Lattice constant c, by material and method

SmCo4B4 (P42/n): calculated: GGA-PBE 3.798 Å | experiment: 3.824 Å (298 K)
Zr2Co (I4/mcm): calculated: LDA 5.323 Å; GGA-PBE 5.521 Å; HSE06 5.755 Å | experiment: 5.514 Å (303 K, powder XRD); 5.513 Å (CuAl2 type)
tetragonal ZrAl3: calculated: LDA 17.05 Å; GGA-PBEsol 17.18 Å; r²SCAN 17.22 Å | experiment: 17.3 Å (D0_23); 17.286 Å (D0_23); 17.315 Å (powder X-ray diffraction); 17.284 Å (diffraction)
tetradymite-type Bi2Te2Se: calculated: rev-vdW-DF2 30.27 Å; r²SCAN+rVV10 30.85 Å; HSE06+D3 30.66 Å | experiment: 29.774 Å (tetradymite type); 29.766 Å (XRD of a cleaved crystal)
Cs3ZnCl5 (I4/mcm): calculated: GGA-PBEsol 14.35 Å | experiment: 14.493 Å (292 K, diffraction)
AgNO3 (R-3c): calculated: HSE06 17.7 Å; LDA 16.26 Å; GGA-PBE 17.71 Å | experiment: 17.018 Å (calcite type (NaNO3 structure), hexagonal cell, 483 K); 16.903 Å (calcite type, 423 K)
K3PdH5 (P4/mbm): calculated: r²SCAN 5.787 Å; HSE06 5.819 Å | experiment: 5.811 Å (diffraction)
Be12Ta (I4/mmm): calculated: r²SCAN 4.205 Å; GGA-PBE 4.197 Å; GGA-PBEsol 4.199 Å | experiment: 4.247 Å (ThMn12 type, X-ray diffraction); 4.267 Å (ThMn12 type)